DFT results

Task: estimate the r²SCAN result for Li4Ca18Ni5Pd9N9 (Pmmm).
Answer: bulk modulus K 71 GPa

Q: What does r²SCAN give for MnTh2N4 (I4/mmm)?
A: The bulk modulus K is 227 GPa.

Q: What does r²SCAN give for Zr6N7 (Cmcm)?
A: The bulk modulus K is 239 GPa.

Q: What does r²SCAN give for FeIr2Be (Fm-3m)?
A: The bulk modulus K is 267 GPa.

Q: What does r²SCAN give for Co2TiIn (Pmma)?
A: The bulk modulus K is 118 GPa.

Task: estimate the r²SCAN result for PbZn2O4 (Imma).
Answer: bulk modulus K 146 GPa

Task: estimate the r²SCAN result for Ag(HF)(NO3) (P2_12_12_1).
Answer: bulk modulus K 29 GPa

Q: What does r²SCAN give for Fe2Co4AlGe (Amm2)?
A: The bulk modulus K is 206 GPa.

Task: estimate the r²SCAN+rVV10 result for LiZrON (Cmcm).
Answer: bulk modulus K 144 GPa

Q: What does r²SCAN+U give for Mg6Ni4Mn5O20 (C2)?
A: The bulk modulus K is 142 GPa.

In the lab, CoO (Fm-3m) shows a bulk modulus of 180 GPa (in the paramagnetic phase).
Task: estimate the r²SCAN+U result for zinc-blende CoO (F-43m).
Answer: bulk modulus K 144 GPa

Task: estimate the r²SCAN result for Na5PI2 (R-3m).
Answer: bulk modulus K 16 GPa